DFT results

Q: What does PBEsol give for a neutral vacant Ru site (site 1 of 3) in Ru$_{3}$Ir$_{5}$ in Amm2 (supercell of 32 atoms, under iridium-rich conditions)?
A: The defect formation energy is 1.7 eV.

Q: What does PBEsol give for the GaAl$_{4}$As$_{4}$Sb (11-20) surface in R3m (film thickness 8.2 Å)?
A: The ionization energy is 5.1 eV.

Task: estimate the PET-OMat-S (machine-learned potential) result for Li$_{9}$Al$_{4}$ in C2/m.
Answer: volume 16 Å³/atom
In experiments on it, the volume is 17.16 Å³/atom (298 K, diffraction).

Q: What does PBEsol give for rock-salt CaSe in Fm-3m?
A: The Poisson's ratio (Hill average) is 0.228, the longitudinal speed of sound in a polycrystal is 5.023 km/s, the transverse speed of sound in a polycrystal is 2.983 km/s and the elastic Debye temperature is 334.8 K.